[PBE] SrZnAlSi2 (space group P3m1): incompressibility = 55 GPa
[Stillinger-Weber (force field)] Zn5SSe4 (space group I-4m2): incompressibility = 70 GPa
[SevenNet-0 (machine-learned potential)] Ta2NbVN4 (space group Amm2): incompressibility = 341 GPa
[PET-MAD-S 1.6 (machine-learned potential)] Sn3Pb3Ge6Si8 (space group Pm): incompressibility = 59 GPa
[MACE-MPA-0 (machine-learned potential)] GaB3Sb4 (space group P-43m): incompressibility = 88 GPa
[SevenNet-l3i5+D3(BJ) (machine-learned potential)] InAl2GaAs3Sb (space group Cm): incompressibility = 60 GPa
[LDA] SnPtS2Se2 (space group P2/m): incompressibility = 47 GPa
[PET-OMat-S (machine-learned potential)] Ti2TaNi2PdGe3 (space group Amm2): incompressibility = 162 GPa
[r²SCAN] GaBNP (space group Pmn21): incompressibility = 175 GPa
[PBE] B1 tantalum carbide: incompressibility = 328 GPa [measured: bulk modulus = 344 GPa (room-temperature experiment of Brown et al. 1966)]
[SevenNet-l3i5 (machine-learned potential)] Al2InGaO6 (space group R3): incompressibility = 193 GPa
[PET-OMat-S (machine-learned potential)] Ta2AsP (space group Imm2): incompressibility = 190 GPa